[PBEsol] Ti2AgCu (P4mm), point defect Sc_Ti (next to 2 Ag, 4 Cu and 8 Ti), 1/16 substitution: substitution energy E_sub = 0.2 eV
[PBEsol] lithium fluoride, point defect Na_Li, 1/16 substitution: computed maximum bandgap in the neighbourhood of the Fermi energy = 8.726 eV, computed E_gap (HOMO-LUMO) = 8.726 eV [experiment: undoped LiF (NaCl structure, Fm-3m): band gap = 13.6 eV]
[PET-OMAD-S+D3(BJ) (machine-learned potential)] GaAlO3 (R3m), sheet, 3 layers (remark: doubtful: the reference from which the result counts may be unsound): cleavage energy E_cl = 1.4 J/m^2
[PBE] Si6CSn2Ge3 (Cm): avg. NN distance (Sn) = 2.588 angstrom, avg. NN distance (Ge) = 2.336 angstrom
[RPBE] BaHgO2 (R-3m), neutral Hg vacancy, 28-atom cell: computed maximum bandgap in the neighbourhood of the Fermi energy = 2.475 eV, computed E_gap (HOMO-LUMO) = 0.067 eV
[PBEsol] AlGa2P3 (I-4m2), neutral Al vacancy, 30-atom cell (remark: doubtful: the moment doesn't fit the electron count, so bands are partly filled on this k-mesh): net spin magnetic moment per cell = 1.293 μB, highest spin magnetic moment among all atomic sites = 0.098 μB
[r²SCAN] Mo6C5 (C2/m), (110) surface plane, 13.2 Å thick film: average DOS within approximately ±0.2 eV of the Fermi level = 0.405 states/eV per atom
[WC] tungsten(IV) selenide, two-dimensional (2D) nanosheet: valence band maximum below the vacuum level = 5.3 eV
[PBE] InAuSn8 (C222) (remark: doubtful: the cell and its end members may not have kept one structure): mixing enthalpy with respect to Ccce AuSn4 and Ccce InSn4 = -2.055 meV per atom
[WC] 3R-MoSSe (R3m), two-dimensional (2D) nanosheet, 1 ML (remark: doubtful): valence band maximum below the vacuum level = 5.3 eV
[PET-OMat-S (machine-learned potential)] SiGe7 (Cmm2), point defect Mn_Ge (site 4 of 4), -1% biaxial strain in the (110) plane, 1/28 doping: substitution energy E_sub = 1.7 eV
[revPBE] Bi2AsSbSe3Te3, two-dimensional (2D) nanosheet (remark: doubtful: it includes the strain energy of another functional's geometry): mixing energy relative to isostructural Bi3SbSe3Te3 and As3SbSe3Te3 sheets = 10.71 meV per atom
[r²SCAN] PtCuAl4 (Cmme), (110) surface plane, 4.5 Å thick film: E_vac − E_F = 4.4 eV
[PBEsol+D3(BJ)] CsTlF3 (Fm-3m): volume per atom = 21 A^3/atom
[optB88-vdW] tetragonal tungsten silicide, (001) surface plane, 11.7 Å thick film: average DOS within approximately ±0.2 eV of the Fermi level = 0.477 states/eV per atom
[HSE06@PBE] delafossite silver aluminum oxide (R-3m), (11-20) surface plane, 7.2 Å thick film: computed E_gap = 2.8 eV [experiment: bulk AgAlO2 (3-layer polytype, R-3m): band gap = 3.2 eV (powder, diffuse reflectance)]
[PBEsol] NbMoGe4 (Pmc2_1), point defect V_Mo^{0}, 24-atom supercell, elemental reference states: ΔE_f = 2.5 eV
[PBEsol] AlCu (P-6m2) (remark: doubtful: it includes the strain energy of another functional's geometry): formation enthalpy = -0.1 eV per atom [experiment: AlCu (C2/m): formation enthalpy = -9.5 kcal/mol (298 K)]
[PBE] SnGeSi2O8 (Cmmm), point defect V_O^{0} (next to 1 O, 2 Si and 1 Sn), 24-atom supercell, elemental reference states: ΔE_f = 3.6 eV
[HSE06@PBE] AlBP2 (Pmc2_1): computed E_gap = 1.0 eV
[PBE] chalcostibite CuSbS2 (Pnma), (100) surface, 12.0 Å film (remark: doubtful: it includes the strain energy of another functional's geometry): E_surf = 0.4 J/m^2
[PBE] PtNi2 (P-3m1), (10-11) surface plane, 8.5 Å thick film (remark: doubtful: it includes the strain energy of another functional's geometry): E_surf = 2.4 J/m^2
[MACE-MPA-0 (machine-learned potential)] fluorite-type Al2Cu (Fm-3m): volume per atom = 16 A^3/atom [experiment: Al2Cu (I4/mcm): volume = 14.96 Å³/atom (diffraction)]
[PBEsol] 3R-copper indium oxide, point defect F_O, 1/14 substitution: unit-cell edge length a = 3.319 angstrom, lattice constant c = 17.39 angstrom, mean separation between the doped site and its nearest neighbour (NN) = 1.881 angstrom, volume change per atom = 2.189 %